Cu2O [Pn-3m] / PBE+D3 (remark: without LO-TO splitting) / top zone-centre optical mode: 630 cm⁻¹; vs measured: highest zone-centre phonon = 79 meV (Γ4- (Γ15-) mode)
TaNi3GeSi3 [Pm], +1.5% biaxial strain in the (001) plane / DFT (LDA) / calculated band gap: 0.0 eV
ordered K₀.₄Na₀.₆I [I4/mmm] / PET-MAD-S 1.6 (machine-learned potential) (remark: without LO-TO splitting) / top zone-centre optical mode: 165 cm⁻¹
CdHgO2 [P4/mmm], +2.4% biaxial strain in the (001) plane / MACE-MPA-0 (machine-learned potential) / V/N: 15 A^3/atom; vs measured: unstrained CdHgO2 (C2/m): volume = 15.04 Å³/atom (diffraction)
WN [P63mc] / DFT (LDA) / electronic density of states near the Fermi level (within about 0.4 eV): 0.373 states/eV per atom
SiGeO4 [Cmmm] / HSE03 / calculated minimum direct band gap: 4.407 eV
AlB5P6 [P-62m] / rVV10 / D_calc: 2.057 g/cm3 / nearest-neighbor distance averaged over all atoms: 1.906 angstrom / a-axis length: 5.797 angstrom / cell length c: 7.401 angstrom / mean distance between the P site and its first-shell neighbors: 1.888 angstrom
Pb₃Zr₂SnO₉ [P4/mmm], pressure: 3 GPa / hybrid DFT (HSE06) / calculated minimum direct band gap: 3.565 eV
Ca₂TaSnO₆ [P4/mmm] / MACE-MPA-0 (machine-learned potential) / V/N: 13 A^3/atom
Bi2TaSbO8 [Cm] / SevenNet-0 (machine-learned potential) / V/N: 14 A^3/atom
ordered Hf₀.₅Ti₀.₅O₂ [I4₁md] / DFT-PBEsol (remark: doubtful: it includes the strain energy of another functional's geometry) / E_f: -3.4 eV/atom; vs measured: HfTiO4 (orthorhombic alpha-PbO2 type, disordered, Pbcn): formation enthalpy = -2034 kJ/mol (powder, 298 K, oxide-melt solution calorimetry with tabulated oxide enthalpies)
ZrSiGe2 [P-4m2] / SevenNet-l3i5 (machine-learned potential) (remark: doubtful: it relaxed to a cell whose proportions differ from the given one's by over 8%) / E_f: 0.2 eV/atom
Ge4P2BrCl, sheet, +1.5% uniaxial strain in its plane, at right angles to a shortest lattice vector / DFT-PBEsol (remark: doubtful) / electron affinity: 4.2 eV
In2CO3 [P63/mcm] / rSCAN / electronic density of states near the Fermi level (within about 0.4 eV): 0.075 states/eV per atom
Bi₃MnWO₉ [P2₁] / DFT (r2SCAN) / highest spin magnetic moment among all atomic sites: 3.720 Bohr magnetons
BaBrI [P3m1] / rev-vdW-DF2 / D_calc: 4.175 g/cm3 / nearest-neighbor distance averaged over all atoms: 3.309 angstrom / a-axis length: 5.043 angstrom / cell length c: 6.214 angstrom / average Ba-site bond length (6 nearest neighbors): 3.353 angstrom; vs measured: BaBrI (Pnma): density = 5.2 g/cm³ (single crystal, Eu-doped)
WSiC₂ [P3m1], ε_biax = +0.75% in the (0001) plane / DFT-PBE (remark: without LO-TO splitting) / top zone-centre optical mode: 748 cm⁻¹
HfSiC₂ [P6₃mc] / PET-OMAD-S (machine-learned potential) / C44: 28.74 GPa / ν_VRH: 0.347 / longitudinal acoustic velocity (polycrystalline average): 5.722 km/s / transverse sound velocity vt of the polycrystalline aggregate: 2.769 km/s / Debye temperature derived from elastic moduli: 393.5 K
TaNbCN [Pm], +3% uniaxial strain along [100] / DFT (LDA) / electronic density of states near the Fermi level (within about 0.2 eV): 0.563 states/eV per atom
ordered ScGa₀.₅Al₀.₅O₃ [R3] / DFT-PBE (remark: doubtful) / direction-averaged hole mass mh (harmonic mean): 1.313 m0
ordered W₀.₃₇₅Mo₀.₆₂₅ [C2], +2.4% biaxial strain in (001), no Poisson relaxation / DFT-PBEsol (remark: doubtful) / energy difference ΔE with respect to the unstrained lattice: 33.87 meV per atom
ScGaO₃ [Cm], -2.4% biaxial strain in (010), no Poisson relaxation / DFT-PBE / calculated minimum direct band gap: 3.037 eV
PtCuGa [F-43m] / DFT-PBEsol (remark: without LO-TO splitting) / top zone-centre optical mode: 237 cm⁻¹
LiMg6MnO8 [P4/mmm], +2% biaxial strain in the (100) plane / DFT (r2SCAN) / electronic density of states near the Fermi level (within about 0.4 eV): 0.034 states/eV per atom / degree of spin polarisation around EF: 99.97 % / highest spin magnetic moment among all atomic sites: 3.341 Bohr magnetons